Q: What does PBEsol give for monoclinic H₆InGaN₂F₆ (No. 8) ((001) biaxial strain, ε = +2%)?
A: The volume is 10 Å³ per atom.

Task: estimate the mBEEF result for tetragonal ZrWGe (No. 129).
Answer: volume 17 Å³ per atom

Task: estimate the PBEsol result for monoclinic CeIrCoSi₂ (No. 5).
Answer: volume 16 Å³ per atom

Task: estimate the rVV10 result for triclinic CH₃F₂NOS (No. 2) ((100) biaxial strain, ε = -2%).
Answer: volume 11 Å³ per atom

Task: estimate the r2SCAN result for hexagonal Ti (No. 191).
Answer: volume 17 Å³ per atom
Experiment gives Ti (P63/mmc) a volume of 17.64 Å³/atom (diffraction).

Task: estimate the PET-OMat-S (machine-learned potential) result for tetragonal TiMnAu₄Zn₂ (No. 123).
Answer: volume 16 Å³ per atom

Q: What does MACE-MPA-0 (machine-learned potential) give for tetragonal Zn₇InN₂ (No. 123)?
A: The volume is 15 Å³ per atom.

Q: What does r2SCAN give for rhombohedral Zr₂Ta₃Cr (No. 166)?
A: The volume is 19 Å³ per atom.

Task: estimate the PBEsol result for tetragonal MnFeCoNi (No. 119) (pressure: 12 GPa).
Answer: volume 10 Å³ per atom

Task: estimate the PBEsol result for Pd2TeSeS2 (P1) (P1 order with 67% unlike pairs).
Answer: volume 21 Å³ per atom

Q: What does PBEsol give for trigonal Ba₃FeSn₂O₉ (No. 164) (uniaxial strain ε = +1.6% along [112̄0])?
A: The volume is 13 Å³ per atom.

Q: What does PBEsol give for Ba3SrRh2O9 (P-3m1) (at 1.5 GPa)?
A: The volume is 15 Å³ per atom.

Q: What does r2SCAN give for monoclinic LaAg₅Se₄ (No. 12)?
A: The volume is 25 Å³ per atom.

Q: What does PET-OMat-S (machine-learned potential) give for LuMn2Ge2 (I4/mmm)?
A: The volume is 16 Å³ per atom.

Task: estimate the r2SCAN result for HgPbTe2 (P-4m2).
Answer: volume 42 Å³ per atom

Q: What does OFR2 give for tetragonal Ni₃Cd (No. 139)?
A: The volume is 12 Å³ per atom.

Task: estimate the HSE06 result for tetragonal C₄H₁₂Cl₂CoN₂₀ (No. 104).
Answer: volume 11 Å³ per atom
Measurements on it find a volume of 10.23 Å³/atom (153 K, diffraction).

Q: What does r²SCAN+SOC give for tetragonal LuNb₂Al₄ (No. 139) ((001) biaxial strain, ε = +2%)?
A: The volume is 19 Å³ per atom.

Q: What does MACE-MPA-0 (machine-learned potential) give for monoclinic NbPt (No. 10)?
A: The volume is 17 Å³ per atom.

Q: What does GFN1-xTB (tight binding) give for monoclinic Sn₄Si₉C (No. 8) (uniaxial strain ε = +1.6% along [001])?
A: The volume is 21 Å³ per atom.

Task: estimate the HSEsol result for hexagonal Zr₆RuGa₂ (No. 189).
Answer: volume 20 Å³ per atom

Q: What does PET-OMat-S (machine-learned potential) give for cubic Cr₃Ge (No. 225) ((111) biaxial strain, ε = +0.5%)?
A: The volume is 13 Å³ per atom.

Q: What does r2SCAN give for tetragonal Mo₂Al₃ (No. 139) (pressure: 3 GPa)?
A: The volume is 15 Å³ per atom.

Q: What does PBEsol give for monoclinic Mg₃CdHf₄Ni₆ (No. 6)?
A: The volume is 16 Å³ per atom.